DFT results

Ti2NbC2 in C2/c / isotropic Eliashberg theory in r2SCAN / isotropic Eliashberg T_c 0.6 K
CuInP4 in F222 / HSE06 with spin-orbit coupling / E_g,dir − E_g (HSE06+SOC) 0.66 eV / HSE06 band gap reduction due to spin-orbit coupling 0.01 eV
Zr9O2N4 in P-3c1 / DFT (r2SCAN) / theoretical density 6.97 g cm⁻³ / energy above the convex hull of competing phases 29 meV/atom / E_coh per atom 6.90 eV atom⁻¹ / density of states at the Fermi energy 0.37 per eV per atom
Co3Pt in Pm-3m / DFT (PBEsol) / electrical resistivity due to phonon scattering at 300 K along the least resistive direction 3.48 μΩ·cm / mean spin polarisation of the phonon-limited current 89 % / unsigned mean current spin polarisation with phonon scattering alone 89 % / highest spin polarisation of the phonon-limited conductivity along any direction 89 %
Mg5Hf7Zr2N14 in C2/m, (10-1)-oriented surface / DFT (r2SCAN) / E_surf 1.46 J/m^2
Sc2MgB6 in R-3m / phonons alone in r2SCAN, at 300 K / conduction-electron mean free path at 300 K calculated with r2SCAN plus any correction for spin-orbit interaction 9.4 nm / resistivity due to electron-phonon scattering at 300 K 20.69 μΩ·cm
PdF2 in Pa-3 / DFT (r2SCAN) / V/N 12.6 Å³/atom [experiment: PdF2 (P42/mnm): volume 13.87 Å³/atom (diffraction)]
Sm2Au9Al3 in C2/c / Meep, on r2SCAN / polarization extinction ratio (PER) of the wire grid at 248 nm 23.2 dB / transmission of the wire grid at 248 nm 45 %
Ti2O3F2 in C2/c, temperature: 300, carriers: holes, doping: 19 / DFT (r2SCAN) / input longitudinal modulus for the AMSET calculation 216 GPa
Ra6Pt2TlBi in Pmc2_1 / r2SCAN+rVV10 / maximum local moment m_max 0.22 Bohr magnetons / saturation magnetic polarisation J_s 0.01 T / absolute value of the spin polarization at E_F 28 % / energy change from FM to the most stable non-FM ordering 15 meV per magnetic atom
spodumene (LiAlSi2O6) / DFT (r2SCAN) / formation energy -3.03 eV atom⁻¹ [experiment: formation enthalpy -3.166 eV/atom (α spodumene, 298 K)]
SiOS in I4_1/a / DFT (r2SCAN) / bulk modulus B 18 GPa